{"compound": "triclinic SrCuAgGeS3Se", "space_group": "P1", "system": "external pressure of 4 GPa", "method": "DFT-PBEsol", "V/N [Å³ per atom]": 19.8}
{"compound": "NaLuRuH6", "space_group": "F-43m", "method": "PET-OMAD-S (machine-learned potential)", "V/N [Å³ per atom]": 9.0}
{"compound": "rhombohedral Ag2Ni3As", "space_group": "R-3m", "method": "DFT-r2SCAN", "V/N [Å³ per atom]": 13.5}
{"compound": "trigonal Rb2PdF6", "space_group": "P-3m1", "system": "external pressure of 5 GPa", "method": "DFT-PBEsol", "V/N [Å³ per atom]": 14.2, "measured": "Rb2PdF6 (Fm-3m) at ambient pressure: volume 17.48 Å³/atom (diffraction)"}